Formula; Symmetry; System; Functional; Remark; Result; measured
NiMnAc2O6; C2/m; Ge atom occupying a Mn lattice site, 1 in 4; PBEsol; -; "calculated largest gap near EF 0.411 eV; calculated electronic gap between occupied and empty levels 0.411 eV"; -
TlSnCl3; R3c; S substituting for Cl, 1 in 18; HSE06; -; "calculated largest gap near EF 2.010 eV; calculated electronic gap between occupied and empty levels 0.000 eV"; -
NbRbAsO5Cl; P4/nmm; Mo atom occupying a Nb lattice site, 1 in 4; HSE06; -; "calculated largest gap near EF 2.910 eV; calculated electronic gap between occupied and empty levels 2.910 eV; total spin magnetic moment of the cell 1 Bohr magnetons; highest spin moment of any atom 0.497 Bohr magnetons"; -
MoSCl3; P-1; P atom occupying a S lattice site, 1 in 8; DD-r2SCANH; doubtful; "calculated largest gap near EF 1.985 eV; calculated electronic gap between occupied and empty levels 1.985 eV"; -
germanium(II) iodide; P63mc; -; LDA; -; "calculated largest gap near EF 1.839 eV; calculated electronic gap between occupied and empty levels 1.839 eV"; GeI2 (P-3m1): band gap 2.59 eV (optical measurement)
Hf3PtS8; -; neutral Hf vacancy (site 1 of 2) in a sheet, 36-atom cell; HISS; -; "calculated largest gap near EF 2.309 eV; calculated electronic gap between occupied and empty levels 2.309 eV"; -
GeBi4Se7; P-3m1; Te atom occupying a Se lattice site (site 1 of 4), 1 in 21; PBE0-1/3; -; "calculated largest gap near EF 1.951 eV; calculated electronic gap between occupied and empty levels 1.951 eV"; -
La2NaC3O9F; P-6m2; -; HSE06; -; "calculated largest gap near EF 6.016 eV; calculated electronic gap between occupied and empty levels 6.016 eV"; -
PdCa4N2; Cmcm; As atom occupying a N lattice site, 12.5% As; MS-B86bl; -; "calculated largest gap near EF 0.438 eV; calculated electronic gap between occupied and empty levels 0.438 eV"; -
WCuO3F2; P21/m; Ag atom occupying a Cu lattice site, 1 in 4; r²SCAN; doubtful; "calculated largest gap near EF 1.180 eV; calculated electronic gap between occupied and empty levels 0.884 eV"; -
Cu2Sc2Ba3O5S2; I4/mmm; Pd atom occupying a Cu lattice site, 1 in 4; HSEsol; -; "calculated largest gap near EF 2.564 eV; calculated electronic gap between occupied and empty levels 0.000 eV"; undoped Cu2Sc2Ba3O5S2 (I4/mmm): band gap 3.27 eV (powder, diffuse reflectance)
GaAl2P3; P21; Hg substituting for Ga, 1 in 4; HSE06; -; "calculated largest gap near EF 1.870 eV; calculated electronic gap between occupied and empty levels 0.000 eV"; -
Al2O3; Pbcn; Ge substituting for Al, 1 in 16; DD-r2SCANH; -; "calculated largest gap near EF 3.890 eV; calculated electronic gap between occupied and empty levels 3.267 eV; total spin magnetic moment of the cell 1 Bohr magnetons; highest spin moment of any atom 0.265 Bohr magnetons"; undoped Al2O3 (phase not stated): band gap 8.7 eV (approximate value)
Zn4SSe2Te; Cm; -; r2SCAN+D3(BJ)-ATM; -; "calculated largest gap near EF 1.612 eV; calculated electronic gap between occupied and empty levels 1.612 eV"; -
stannite CZGeS; -; Bi atom occupying a Ge lattice site, 1 in 4; HSE06; -; "calculated largest gap near EF 0.936 eV; calculated electronic gap between occupied and empty levels 0.000 eV"; undoped Cu2ZnGeS4 (stannite, I-42m): band gap 2.25 eV (300 K, direct)
Zn3Cd2Se2Te3; Cm; -; HSE06; -; "calculated largest gap near EF 1.797 eV; calculated electronic gap between occupied and empty levels 1.797 eV"; -